ZnInAlS4 (I-4) / r2SCAN meta-GGA / lowest q = 0 optical phonon frequency ν_opt (minus sign if imaginary): 91.07 cm^-1 / mean high-frequency relative permittivity: 5.101 / long-wavelength refractive index n∞ averaged over polarisation directions: 2.259 / extraordinary minus ordinary refractive index: -0.013
Ag4SrSb2 (R-3m) / PET-OMat-S (machine-learned potential) / lowest q = 0 optical phonon frequency ν_opt (minus sign if imaginary): 43.91 cm^-1
GaS (R-3m), +2.25% shear strain between [11-20] and [0001] / PBEsol+D3(BJ) / lowest q = 0 optical phonon frequency ν_opt (minus sign if imaginary): 70.04 cm^-1
gamma-Mg2GeO4 / GGA-PBEsol / lowest q = 0 optical phonon frequency ν_opt (minus sign if imaginary): 202.2 cm^-1 / mean high-frequency relative permittivity: 3.443 / long-wavelength refractive index n∞ averaged over polarisation directions: 1.855 / extraordinary minus ordinary refractive index: 0.000; vs experiment: refractive index = 1.769 (powder, at 589 nm, grain immersion in white light)
hexagonal CdTe, +2% biaxial strain in the (11-20) plane / HSE06 hybrid DFT / lowest q = 0 optical phonon frequency ν_opt (minus sign if imaginary): 32.08 cm^-1
PtAl4 (R-3m), on the lattice of NiAl4 / r2SCAN meta-GGA / lowest q = 0 optical phonon frequency ν_opt (minus sign if imaginary): 94.52 cm^-1
Y2BiO2 (I4/mmm), +4.5% uniaxial strain along [100] / r2SCAN meta-GGA / lowest q = 0 optical phonon frequency ν_opt (minus sign if imaginary): 54.63 cm^-1
D022 VPd3 / MEAM (force field) / lowest q = 0 optical phonon frequency ν_opt (minus sign if imaginary): 161.2 cm^-1
LaZrPd2Ge2 (P-3m1) / SevenNet-0 (machine-learned potential) / lowest q = 0 optical phonon frequency ν_opt (minus sign if imaginary): 41.10 cm^-1
V5Pt (Cmmm), on the lattice of Ta5Pt / r2SCAN meta-GGA (remark: doubtful) / lowest q = 0 optical phonon frequency ν_opt (minus sign if imaginary): -377.7 cm^-1
Co2PtAl3 (P4/mmm) / GGA-PBEsol / lowest q = 0 optical phonon frequency ν_opt (minus sign if imaginary): 79.33 cm^-1
InGa3P3Sb (R3m), +1% biaxial strain in the (0001) plane, other dimensions held / SevenNet-0 (machine-learned potential) / lowest q = 0 optical phonon frequency ν_opt (minus sign if imaginary): 36.69 cm^-1
Mg2ZnAs2 (P3m1), -1.5% biaxial strain in the (0001) plane / GGA-PBEsol / lowest q = 0 optical phonon frequency ν_opt (minus sign if imaginary): 94.32 cm^-1 / lattice thermal conductivity at 300 K, averaged over x, y and z: 2.283 W/m·K / κL (⊥ c, 300 K): 2.639 W/m·K / c-axis κ_lat at 300 K: 1.571 W/m·K / κl,avg (300 K, no isotope scattering): 2.308 W/m·K
W5Mo4 (I4/mmm), -3% biaxial strain in the (100) plane / EAM (force field) / lowest q = 0 optical phonon frequency ν_opt (minus sign if imaginary): 112.0 cm^-1
Pd2CuSn4 (R-3m), at 2 GPa / r2SCAN meta-GGA / lowest q = 0 optical phonon frequency ν_opt (minus sign if imaginary): 53.62 cm^-1
Zn4S3Se (P-4m2), at 16 GPa / GGA-PBEsol / lowest q = 0 optical phonon frequency ν_opt (minus sign if imaginary): 41.24 cm^-1 / mean high-frequency relative permittivity: 6.424 / long-wavelength refractive index n∞ averaged over polarisation directions: 2.535 / extraordinary minus ordinary refractive index: -0.004
YZnAsS (R-3m) / rVV10 / lowest q = 0 optical phonon frequency ν_opt (minus sign if imaginary): 51.01 cm^-1
InAl6P6As (R3m), on the lattice of GaAl6P6As / HSE06 hybrid DFT / lowest q = 0 optical phonon frequency ν_opt (minus sign if imaginary): 43.14 cm^-1
zircon-type YVO4 / GGA-PBEsol / lowest q = 0 optical phonon frequency ν_opt (minus sign if imaginary): 87.88 cm^-1 / lattice thermal conductivity at 300 K, averaged over x, y and z: 8.584 W/m·K / κL (⊥ c, 300 K): 7.561 W/m·K / c-axis κ_lat at 300 K: 10.63 W/m·K / κl,avg (300 K, no isotope scattering): 8.592 W/m·K; vs experiment: thermal conductivity = 7 W/(m K) (single crystal, along a, undoped, approximate literature average), thermal conductivity = 8.9 W/(m K) (in the basal plane, 295 K, quasi-one-dimensional flash method), thermal conductivity = 12.1 W/(m K) (along c, 295 K, quasi-one-dimensional flash method)
wolframite-type ScTaO4 (P2/c) / GGA-PBEsol / lowest q = 0 optical phonon frequency ν_opt (minus sign if imaginary): 112.7 cm^-1
Cs4BeSb2 (R-3m) / GGA-PBEsol / lowest q = 0 optical phonon frequency ν_opt (minus sign if imaginary): 24.97 cm^-1 / mean high-frequency relative permittivity: 5.212 / lattice thermal conductivity at 300 K, averaged over x, y and z: 0.502 W/m·K / κL (⊥ c, 300 K): 0.517 W/m·K / c-axis κ_lat at 300 K: 0.470 W/m·K / κl,avg (300 K, no isotope scattering): 0.502 W/m·K
CdMoN2 (P6_3mc), on the lattice of ZnMoN2 / PET-OMat-S (machine-learned potential) / lowest q = 0 optical phonon frequency ν_opt (minus sign if imaginary): -60.56 cm^-1
TaCr2 (Fd-3m) / SevenNet-l3i5 (machine-learned potential) / lowest q = 0 optical phonon frequency ν_opt (minus sign if imaginary): 128.7 cm^-1
Al3AsSb2 (Imm2), at 1.5 GPa / r2SCAN meta-GGA / lowest q = 0 optical phonon frequency ν_opt (minus sign if imaginary): 69.47 cm^-1 / lattice thermal conductivity at 300 K, averaged over x, y and z: 43.96 W/m·K / κl,avg (300 K, no isotope scattering): 45.01 W/m·K